Calculated properties

tetragonal zirconium vanadium selenide (ZrVSe) (I4/mmm, No. 139) by r2SCAN+rVV10 → volume 16.5 Å³/atom
monoclinic Hg2SeS3O14 (Pc, No. 7) by HSE06+D3 → volume 13.9 Å³/atom
orthorhombic calcium thorium zirconium antimonide (CaThZr2Sb2) (Pmma, No. 51) by r2SCAN+rVV10 → volume 26.8 Å³/atom
Zr2Bi (I4/mmm) by DFT (PBEsol) → volume 23.1 Å³/atom
orthorhombic magnesium cobalt aluminum oxide (MgCoAlO4) (Imma, No. 74) by r2SCAN meta-GGA → volume 9.4 Å³/atom
tetragonal barium palladium arsenide (Ba5Pd4As4) (I-4m2, No. 119) by DFT (PBEsol) → volume 26.7 Å³/atom
monoclinic titanium vanadium molybdenum arsenide (TiV3MoAs4) (Cm, No. 8) by DFT (PBEsol) → volume 15.7 Å³/atom
β-K2SO4-type rubidium molybdate by r2SCAN meta-GGA → volume 20.4 Å³/atom; vs experimental value: Rb2MoO4 (C2/m): volume 20.24 Å³/atom (diffraction)
Cd2Zr3Te8 (R-3m), no spin by r2SCAN+rVV10 → volume 32.8 Å³/atom
tetragonal barium cobalt silicide (BaCo2Si2) (I4/mmm, No. 139) by DFT (PBE) → volume 18.8 Å³/atom
cubic intermetallic ScPt2Sn (Fm-3m, No. 225) by r2SCAN meta-GGA → volume 17.7 Å³/atom; vs experimental value: volume 17.28 Å³/atom (diffraction)
BaRh2P2 (I4/mmm) by DFT (PBE) → volume 20.0 Å³/atom
α-quartz silicon dioxide (P3121, No. 152) by r2SCAN meta-GGA → volume 12.6 Å³/atom; vs experimental value: volume 12.54 Å³/atom (diffraction)
rocksalt cesium chloride (Fm-3m, No. 225) by r2SCAN+rVV10 → volume 41.5 Å³/atom; vs experimental value: volume 43.24 Å³/atom (diffraction)
tetragonal neodymium nickel antimonide (NdNiSb2) (P4/nmm, No. 129) by r2SCAN meta-GGA → volume 23.6 Å³/atom
BaMn2Al9 (P6/mmm) by r2SCAN meta-GGA → volume 18.7 Å³/atom